We ran DFT-HSE06 on Ru2CoPtAl4 [Cmmm] and found that its density of states within about 0.4 eV of the Fermi level is 0.240 states/eV per atom, its spin polarisation near the Fermi level is -3.28 % and its largest spin moment on one atom is 1.406 μB.
In the lab, undoped Ag2CdSiS4 (Pmn21) shows a band gap of 2.56 eV (powder, diffuse reflectance). When Hf substituting for Cd in Ag2CdSiS4 [Pmn21] (1 in 4) is calculated with BEEF-vdW, the calculated widest gap near the Fermi level is 1.412 eV and the calculated gap between filled and empty levels is 0.068 eV.